{"formula": "cubic antiperovskite Ni3MgC", "xc": "HSE06+D3", "spin magnetic moment μS on the nickel atom [μB]": 0.26}
{"formula": "Ni", "sg": "Fm-3m", "experiment": "ordered moment = 0.62 μB (for Ni, neutron scattering)", "xc": "PBE0", "spin magnetic moment μS on the nickel atom [μB]": 1.04}
{"formula": "cubic perovskite NiKF3", "experiment": "ordered moment = 2.2 μB (perovskite, for Ni)", "xc": "r2SCAN+rVV10", "spin magnetic moment μS on the nickel atom [μB]": 1.68}
{"formula": "calcite-type NiCO3", "experiment": "ordered moment = 1.9 μB (for Ni, at 4.5 K, by neutron diffraction, on a powder)", "xc": "revPBE", "spin magnetic moment μS on the nickel atom [μB]": 1.57}